At the DFT-PBEsol level, tetragonal N2 O1 Si2 [I4/mmm, tetragonal] (P = 4.5 GPa) shows a V/N of 10.7 A^3/atom. As measured, N2 O1 Si2 (Cmc21) at ambient pressure has a volume of 11.76 Å³/atom (diffraction).